Computed values

With hybrid DFT (HSE06), we obtain for a bismuth atom occupying an arsenic lattice site (site 1 of 2) in La<sub>5</sub>As<sub>4</sub>S [Fmmm] (1-in-12 replacement) a substitutional energy of 1.58 eV. Calculations on Nb<sub>4</sub>Ta<sub>2</sub>As<sub>3</sub>P<sub>3</sub> [Imm2] with hybrid DFT (HSE06) yield a DOS near E<sub>F</sub> (about ±0.4 eV) of 0.142 states/eV per atom. Calculations on a neutral germanium vacancy (site 2 of 3) in Nb<sub>4</sub>Ti<sub>4</sub>Si<sub>5</sub>Ge<sub>3</sub> [Pm] (32-atom simulation cell, with respect to the elemental phases) with DFT (PBEsol) yield a formation enthalpy of 2.34 eV. Calculations on Li2AgAsSe2S2 [Fmm2] with DFT (PBEsol) yield a hole effective mass m<sub>h</sub>* harmonically averaged over directions of 1.198 m₀, a VRH shear modulus G of 11.47 GPa, an aggregate Young's modulus Y (VRH) of 31.26 GPa, a maximum zone-centre vibrational frequency of the computational cell of 435.4 1/cm, a mixing enthalpy with respect to I-42m Li<sub>2</sub>AgAsS<sub>4</sub> and I-42m Li<sub>2</sub>AgAsSe<sub>4</sub> of 3.407 meV atom⁻¹ and a ν<sub>VRH</sub> of 0.363. Calculations on Ba3Ti3PO8 [P1] (middle pair) with DFT (r2SCAN) yield a calculated widest gap in the density of states around E<sub>F</sub> of 0.865 eV and a calculated E<sub>gap</sub> (HOMO-LUMO) of 0.865 eV. With SevenNet-0 (machine-learned potential), we obtain for Fe<sub>6</sub>BSiGe [P-6] an elastic Debye temperature θ<sub>D</sub> of 429.5 K. With DFT (r2SCAN), we obtain for a neutral arsenic vacancy in YAsTe [P4/nmm] (48-atom simulation cell, with respect to the elemental phases) a formation enthalpy of 1.00 eV. With DFT (LDA), we obtain for the (100) face of PtCo<sub>4</sub>Ir<sub>2</sub> [Imm2] (d<sub>slab</sub> = 3.9 Å) a work function Φ of 4.76 eV. With DFT (r2SCAN), we obtain for Li substituting for Pd in Pd2Cu3 [C2/m] (1 in 12) a DOS near E<sub>F</sub> (about ±0.4 eV) of 0.341 states/eV per atom. Calculations on the (10-10) face of Ni<sub>3</sub>Rh [P6<sub>3</sub>/mmc] (d<sub>slab</sub> = 8.8 Å) with DFT (r2SCAN) yield a calculated electronic band gap of 0.00 eV. Calculations on GaInAg<sub>2</sub>Sr [Imm2] with DFT (PBEsol) yield a min. optical phonon freq. at Γ (imag. as negative) of 55.86 1/cm. Calculations on the (010) face of Ga<sub>2</sub>ZnSr [Cmcm] (d<sub>slab</sub> = 10.6 Å) with hybrid DFT (HSE06) (remark: doubtful: it includes the strain energy of another functional's geometry) yield a surface formation energy of 0.63 J/m2. With SevenNet-0 (machine-learned potential), we obtain for the (100) face of MoWTa<sub>3</sub> [C2/m] (d<sub>slab</sub> = 13.1 Å) a surface formation energy of 2.74 J/m2. With DFT (PBEsol), we obtain for the (11-20) face of Ni<sub>3</sub>Co<sub>4</sub>Fe [R3m] (d<sub>slab</sub> = 4.9 Å) a net spin moment of 1.50 μB/atom. When LaBr3 (P63/m) is measured, the optical gap is 5.4 eV (10 K, synchrotron luminescence excitation spectra). With hybrid DFT (HSE06), we obtain for hexagonal LaBr<sub>3</sub> [P6<sub>3</sub>/m] a calculated minimum direct band gap of 4.650 eV. Calculations on In<sub>3</sub>Ca<sub>2</sub> [Fdd2] with mBEEF yield a DOS near E<sub>F</sub> (about ±0.4 eV) of 0.449 states/eV per atom. Calculations on an arsenic atom occupying a tellurium lattice site (next to 2 Sb and 1 Sc) in ScSbSe<sub>2</sub>Te [P1] (1-in-6 replacement) with PET-OMat-S+D3(BJ) (machine-learned potential) yield a substitutional energy of 0.77 eV. Calculations on CoZrTiSi<sub>2</sub> [F222] with DFT (r2SCAN) yield a DOS near E<sub>F</sub> (about ±0.4 eV) of 0.596 states/eV per atom, a spin polarisation near the Fermi level of 35.25 %, a VRH shear modulus G of 61.97 GPa, an aggregate Young's modulus Y (VRH) of 163.5 GPa, a maximum local spin moment of 1.264 Bohr magnetons and a ν<sub>VRH</sub> of 0.319. With HSE03, we obtain for an ultrathin sheet of MoZrSe<sub>4</sub> [Cm] (thickness of 2 layers) a calculated minimum direct band gap of 0.626 eV. Calculations on a neutral aluminum antisite on the zinc site in AlZnTi<sub>2</sub> [P4/mmm] (32-atom simulation cell, with respect to the elemental phases) with r2SCAN+D3(BJ)-ATM yield a formation enthalpy of -0.38 eV. With hybrid DFT (HSE06), we obtain for ScAcO<sub>3</sub> [Imma] an a of 5.775 Å, a b-axis length of 8.193 Å and a length of lattice vector c of 5.831 Å. With DFT (LDA), we obtain for the (110) face of HgCu<sub>2</sub>SiSe<sub>2</sub>Te<sub>2</sub> [Fmm2] (d<sub>slab</sub> = 5.9 Å) (remark: doubtful: the gap is so narrow that the bands may be crossed or inverted) a calculated minimum direct band gap of 0.364 eV. With DFT (r2SCAN), we obtain for a neutral O vacancy (site 6 of 8) in Na2Te3Mo3O16 [C2] (24-atom cell) (remark: doubtful: the result may have an error that comes from the set-up or the analysis) a maximum local spin moment of 0.481 Bohr magnetons. With hybrid DFT (HSE06), we obtain for neutral carbon in an interstitial position in Al<sub>8</sub>Fe<sub>4</sub>Lu [I4/mmm] (26-atom simulation cell, with respect to the elemental phases) (remark: doubtful: it includes the strain energy of another functional's geometry) a formation enthalpy of 2.74 eV. With sX-LDA, we obtain for the (100) face of BeNaP [P4/nmm] (d<sub>slab</sub> = 13.1 Å) a conduction band minimum below the vacuum level of 2.47 eV. Calculations on the (111) face of In<sub>2</sub>Ni<sub>6</sub>C [Fm-3m] (d<sub>slab</sub> = 4.3 Å) with DFT (r2SCAN) yield a work function Φ of 4.91 eV. Calculations on spinel CdAl2O4 [Fd-3m] with hybrid DFT (HSE06) yield a volume per atom of 10.5 Å³/atom. Calculations on the (010) face of double perovskite CrCa<sub>2</sub>SbO<sub>6</sub> (d<sub>slab</sub> = 8.3 Å) with hybrid DFT (HSE06) yield a calculated electronic band gap of 0.00 eV. With hybrid DFT (HSE06), we obtain for the (110) face of AuNb [P4/mmm] (d<sub>slab</sub> = 12.0 Å) a DOS near E<sub>F</sub> (about ±0.2 eV) of 0.540 states/eV per atom. Calculations on the (010) face of Ir<sub>2</sub>Ca<sub>3</sub>Ge<sub>4</sub> [C2/m] (d<sub>slab</sub> = 4.3 Å) with optB88-vdW yield a work function Φ of 3.91 eV. With DFT (PBEsol), we obtain for a (010)-cut slab of SnZn<sub>5</sub>Sc<sub>6</sub> (roughly 7 Å in thickness, a {110} face of the cubic parent, outermost scandium substituted with lutetium) a work function Φ of 3.68 eV. Calculations on the (11-20) face of CdMgSTe [R3m] (d<sub>slab</sub> = 8.6 Å) with AM05 (remark: doubtful: it includes the strain energy of another functional's geometry) yield a surface formation energy of 0.29 J/m2.